Calculations on CdHgSTe (R3m) with PBEsol yield an incompressibility of 48 GPa.
Calculations on cubic Mo2WNb (Fm-3m, cubic) with PET-MAD-S 1.6 (machine-learned potential) yield an incompressibility of 182 GPa.
Calculations on Au with AM05 yield an incompressibility of 152 GPa. In experiments on it, the bulk modulus is 167 GPa.
Calculations on Ag (Fm-3m) with PBE+SOC yield an incompressibility of 91 GPa. When it is measured, the bulk modulus is 104 GPa (single crystal, 300 K, ultrasonic pulse-echo).